First-principles data

Ni2Si2Ti in No. 139
functional: HISS
theoretical band gap: 0.00 eV

chalcopyrite-type zinc tin phosphide
functional: r²SCAN
theoretical band gap: 1.25 eV
observed: band gap = 1.45 eV (chalcopyrite)

As2GeO8Sr in No. 12, in the unit cell of SrGeP2O8
functional: r²SCAN
remark: doubtful: two programs disagree under PBEsol
theoretical band gap: 4.01 eV

H4PtSr in No. 71
functional: HSE06
theoretical band gap: 2.43 eV

Ga2MgN4Si in No. 121
functional: LDA
theoretical band gap: 3.08 eV

HgO8W2Zn3 in No. 1, +2.4% [001] uniaxial strain
functional: r²SCAN
theoretical band gap: 1.62 eV

HfGe5N8 in F-43m
functional: r²SCAN
theoretical band gap: 2.21 eV

orthorhombic Sb2Se3 in Pnma, -3% biaxial strain in the (100) plane
functional: RS-DDH
theoretical band gap: 1.05 eV
observed: unstrained Sb2Se3 (orthorhombic, Pnma): band gap = 1.2 eV

CuPdSi2 in No. 123
functional: PBEsol
theoretical band gap: 0.00 eV

SSe2TeZn4 in No. 25
functional: HSE06
theoretical band gap: 2.13 eV

bismuth(III) sulfide in No. 114
functional: HSE06
theoretical band gap: 1.99 eV
observed: Bi2S3 (orthorhombic, Pnma): band gap = 1.26 eV (indirect)

F6IrZn in No. 148
functional: r2SCAN+rVV10
theoretical band gap: 0.45 eV

M'-YTaO4 in P2/c, +2% biaxial strain in the (100) plane
functional: HSE06
theoretical band gap: 5.72 eV
observed: YTaO4 (P2/c): optical gap = 5.1 eV (at an unstated temperature, from absorption and luminescence, on a powder)

S7Sb8Te5 in No. 6
functional: r2SCANh
theoretical band gap: 1.05 eV

BrI5MnNa2 in No. 107
functional: HSE06
theoretical band gap: 0.00 eV

AgAuHf8Rh2 in No. 139
functional: LDA
theoretical band gap: 0.00 eV

BaLaZn2Ga2 in P-3m1
functional: HSE06
theoretical band gap: 0.00 eV

AgAu2W in No. 123
functional: HSE06
theoretical band gap: 0.00 eV

Zn4CdS3Se2 in I4mm
functional: r²SCAN
theoretical band gap: 0.00 eV

CNVZr in No. 109
functional: PBEsol
theoretical band gap: 0.00 eV

Ag4V3 in No. 191
functional: HISS
theoretical band gap: 0.00 eV

Ru2TaW2 in No. 139
functional: BEEF-vdW
theoretical band gap: 0.00 eV

Na4Au2PSb in Amm2
functional: HSE12s
theoretical band gap: 0.73 eV

BP in R-3m
functional: evGW0@PBEsol
theoretical band gap: 1.49 eV
observed: BP (zinc blende, F-43m): band gap = 2.0 eV

PtSeTe in P21/m
functional: r2SCAN+rVV10
theoretical band gap: 0.00 eV

AgPd6Pt2 in No. 71
functional: HSE12s
theoretical band gap: 0.00 eV

CaF2 in Fm-3m, +0.75% uniaxial strain along [110]
functional: r²SCAN
theoretical band gap: 8.00 eV
observed: unstrained CaF2 (fluorite, Fm-3m): band gap = 12.0 eV

F7Ga2K in No. 65, in the unit cell of KSc2F7
functional: rSCAN
theoretical band gap: 3.70 eV

NiCoS2 in P-4m2
functional: SCAN+rVV10
theoretical band gap: 0.00 eV

CSi5 in No. 156, -0.8% isotropic strain within the (0001) plane
functional: optPBE-vdW
theoretical band gap: 0.00 eV

Tl3SbSe3 in R3m, on the lattice of Tl3AsSe3
functional: r²SCAN
theoretical band gap: 1.17 eV

CaO6SrZr2 in No. 26
functional: HSE06
theoretical band gap: 5.51 eV